DFT results

Compound  Space group  System  Functional  Remark  Result  measured
BaAu2Sn2  P4/nmm  -  DFT-PBEsol  -  volume 26 Å³/atom  volume = 25.76 Å³/atom (273 K, diffraction)
cadmium mercury sulfide CdHg2S3  I-4m2  neutral Hg vacancy defect (v_Hg), simulation box of 30 atoms  DFT (LDA)  doubtful  net spin moment of the cell 0.403 μB; largest spin moment on one atom 0.037 μB  -
half-Heusler IrTiAs (110)  -  film thickness 4.2 Å  MACE-MPA-0 (machine-learned potential)  -  surface energy 1.4 J/m2  -
lithium aluminum tin selenide LiAlSnSe4  Imma  -  DFT-PBEsol  -  energy of formation -0.7 eV/atom  -
magnesium copper phosphide MgCu4P2  P42/mnm  (001) surface plane, film thickness 9.3 Å  DFT-r2SCAN  -  work function 4.9 eV  -
Al4P2AsSb (11-20)  P3m1  film thickness 4.0 Å  PBEsol+D3(BJ)  doubtful: it includes the strain energy of another functional's geometry  surface energy 0.8 J/m2  -
titanium rhodium nitride Ti2RhN  R-3m  (11-20) surface plane, film thickness 8.7 Å  DFT-PBEsol  -  surface energy 2.5 J/m2  -
ordered Si0.5Ge0.25Sn0.25  Fmm2  -  PET-OMAD-S (machine-learned potential)  -  energy of formation 0.2 eV/atom  -
Nb8Na3K3P5O35  R32  -  TM  doubtful: it includes the strain energy of another functional's geometry  energy of formation -2.6 eV/atom  -
intermetallic Y2AgGa9  P4/mmm  neutral Ga vacancy defect (v_Ga) (site 2 of 4), 24-atom host supercell, chemical potentials taken from the elemental phases  PET-OMat-S (machine-learned potential)  -  defect formation energy 1.0 eV  -
ZnGaNO  Pmc21  (010) surface, 11.2 Å film  DFT-HSE06  -  mean distance to the nearest neighbour 1.896 Å; distance between the film's outermost nuclei 9.235 Å; shortest distance between two atoms 1.842 Å  -
intermetallic NbFeIr2  P4/mmm  -  TM  -  density of states within about 0.4 eV of the Fermi level 0.727 states/eV per atom; spin polarisation near the Fermi level -12.07 %; largest spin moment on one atom 1.965 μB  -
intermetallic Ti3Ru2  P4/mmm  -  DFT-PBEsol  -  lowest optical phonon at the zone centre (negative if imaginary) 67.24 cm⁻¹  -
AlGaSi2O6  P31m  -  DFT-PBEsol  -  energy of formation -2.5 eV/atom  -
inverse Heusler Mn2CoGa  F-43m  In substituting for Mn (next to 4 Co and 4 Mn), 1 in 16  DFT-PBEsol  doubtful  lattice constant a 5.714 Å; mean distance from the doped site to its 8 nearest neighbours 2.541 Å; change in volume per atom 2.708 %  -
Sr2IrO3  -  (100) film, about 7 Å thick (on the ordered crystal's own axes)  optB88-vdW  -  theoretical band gap 0.0 eV  -
tungsten molybdenum chromium nitride W3Mo3Cr2N8  P3m1  -  DFT-PBEsol  -  density of states within about 0.4 eV of the Fermi level 0.507 states/eV per atom  -
AlGa2BAs4 (010)  Cm  film thickness 7.7 Å  DFT-PBEsol  -  ionization energy 5.1 eV  -
ZrTiAs2Te2  Imm2  neutral Ti vacancy, 30-atom cell  OFR2  -  density of states within about 0.4 eV of the Fermi level 0.408 states/eV per atom  -
Mg3SiTe  Pm-3m  -  PET-OMAD-S (machine-learned potential)  -  volume 25 Å³/atom  -
SnZrS3Se  Pmn21  -  PET-OMat-S+D3(BJ) (machine-learned potential)  without LO-TO splitting  top optical phonon 332 cm-1  -
intermetallic YRh4Ga2Al  R-3m  -  r²SCAN+SOC  -  density of states within about 0.4 eV of the Fermi level 0.270 states/eV per atom  -
half-Heusler PtTiGe  -  substitutional Cr impurity at the Ti site (Cr_Ti), 25% Cr-doped  RS-DDH  -  net spin moment of the cell 2 μB; largest spin moment on one atom 3.222 μB  -
strontium gold phosphide SrAuP  P-6m2  (11-20) surface plane, film thickness 10.6 Å  PBEsol+D3  doubtful: it includes the strain energy of another functional's geometry  surface energy 1.2 J/m2  -
epsilon1-Cu3Ge  Pmmn  -  DFT-PBEsol  -  density of states within about 0.2 eV of the Fermi level 0.275 states/eV per atom  -
PdCu5  Cmmm  (100) surface, 5.5 Å film  DFT-PBEsol  -  density of states within about 0.2 eV of the Fermi level 0.305 states/eV per atom  -
Hg2Sn4SeS2Te3  Pm  -  PET-MAD-S 1.6 (machine-learned potential)  -  energy of formation -0.3 eV/atom  -
GaAl2Ir3Sr3Ba3  Cm  -  DFT-PBEsol  -  density 5.674 g/cm³; mean distance to the nearest neighbour 2.866 Å; lattice constant a 7.470 Å; lattice constant b 12.95 Å; lattice constant c 8.688 Å; β of the conventional cell 106.7 °  -
ordered As2Te0.5S2.5  Cm  -  PET-OMat-S+D3(BJ) (machine-learned potential)  -  shear modulus (Hill average) 19.35 GPa; Young's modulus (Hill average) 48.22 GPa; highest zone-centre vibration of the computed cell 347.4 cm⁻¹; energy of mixing from As2Te3 and As2S3 in the C2/m structure 13.72 meV/atom; Poisson's ratio (Hill average) 0.246  -
hafnium platinum sulfide HfPt2S6  R-3  freestanding sheet, 3-layer-thick film  r²SCAN+D3(BJ)-ATM  -  mean electron mass 0.89 m_e  -
Bi6Sn3Sb2As  C2/m  -  DFT-PBEsol  -  energy of formation 0.0 eV/atom  -
hafnium telluride Hf3Te2  I4/mmm  substitutional Pb impurity at the Hf site (Pb_Hf) (13-fold site), 1 of 15 replaced  r²SCAN+D3(BJ)  -  lattice constant a 3.715 Å; lattice constant c 18.24 Å; mean distance from the doped site to its 13 nearest neighbours 3.345 Å; change in volume per atom 2.143 %  -